DFT results

compound & symmetry & case & measured & method & remark & volume [A^3/atom] \\
\hline
MgCdVO4 & Cm & - & - & DFT-LDA & - & 11.9 \\
LaNiGa$_5$ & P4/mmm & - & - & HSE06 hybrid DFT & - & 18.8 \\
Al$_5$P$_3$As$_2$ & I$\bar{4}$m2 & - & - & r2SCAN meta-GGA & - & 21.4 \\
TaNb$_2$Cr$_2$Mo & Cmmm & (010)-plane biaxial strain: -1.2% & - & TM & - & 15.1 \\
Ag$_2$Te$_3$Mo$_3$O$_{16}$ & C2 & - & volume 14.22 Å³/atom (293 K, diffraction) & SevenNet-l3i5 (machine-learned potential) & - & 14.9 \\
In2Ga4AsP3BiSb & C2 & - & - & PET-OMAD-S (machine-learned potential) & - & 25.2 \\
Ta3In & P4/mmm & - & - & SOGGA & - & 18.2 \\
MgBePH & P3m1 & - & - & DFT-LDA & - & 11.4 \\
In$_2$SeCl$_4$ & I4/mmm & - & - & MACE-MPA-0 (machine-learned potential) & - & 32.2 \\
Cd2OTe & I-42d & - & - & PET-OMat-S (machine-learned potential) & - & 24.8 \\
beta-cristobalite SiO$_2$ & I$\bar{4}$2d & (001)-plane biaxial strain: -0.8% & unstrained SiO2 (P3121): volume 12.56 Å³/atom (diffraction) & HSE06 hybrid DFT & - & 15.3 \\
InSe & C2/m & - & - & r2SCAN+D3(BJ) & doubtful: it relaxed to a cell whose proportions differ from the given one's by over 8% & 26.8 \\
V4GaGe & P4/mmm & - & - & DFT (PBEsol) & - & 13.3 \\
GeSnO$_4$ & P2/c & - & - & r2SCAN meta-GGA & - & 10.5 \\
HgAsAlSeTe3 & P1, #1 & - & - & PET-OMAD-S (machine-learned potential) & - & 29.9 \\
NaSrHgBi & F-43m & - & - & rev-vdW-DF2 & - & 30.3 \\
TaWCSe$_2$ & P3m1 & - & - & r2SCAN+D3(BJ) & - & 16.7 \\
Cd$_3$Zn$_2$S$_4$Te & Imm2 & - & - & Stillinger-Weber (force field) & - & 24.3 \\
Cu2HfP2 & P-3m1 & at 2 GPa & - & PET-MAD-S 1.6 (machine-learned potential) & - & 15.0 \\
Mg$_3$Cu$_2$Tl & P4/mmm & - & - & TM & doubtful: the cell isn't fully relaxed & 17.7 \\
La$_7$In & Fm$\bar{3}$m & - & - & MS0 & - & 33.3 \\
RbIF & I4/mmm & - & - & HISS & - & 30.5 \\
HfZrSiP & R3m & - & - & DFT (PBEsol) & - & 18.4 \\
Mg$_4$RhAg & P4/mmm & pressure: 4.5 GPa & - & PET-OMAD-S (machine-learned potential) & - & 16.6 \\
Bi2S2Te & C2/m & -1.5% uniaxial strain along [100] & - & r2SCAN+D3(BJ) & - & 28.7 \\
AgZn$_2$InS$_4$ & I$\bar{4}$2m & - & - & DFT (PBEsol) & - & 21.4 \\
TiV$_2$C & Cmcm & - & - & HSE06 hybrid DFT & - & 11.3 \\
Ti$_4$Al$_3$ & P6/mmm & - & - & EAM (force field) & doubtful: it relaxed to a cell whose proportions differ from the given one's by over 8% & 17.5 \\
Na2BaS2 & I4/mmm & - & - & DFT (PBEsol) & - & 24.0 \\
L12 VRh$_3$ & - & uniaxial strain ∥ [001]: -2.4% & unstrained VRh3 (Pm-3m): volume 13.66 Å³/atom (diffraction) & optB88-vdW & - & 13.6 \\
CSi$_{11}$ & P3m1 & - & - & PET-MAD-S 1.6 (machine-learned potential) & - & 18.5 \\
Na$_2$SnZrS$_4$ & P2/m & - & - & HSE06 hybrid DFT & - & 22.1 \\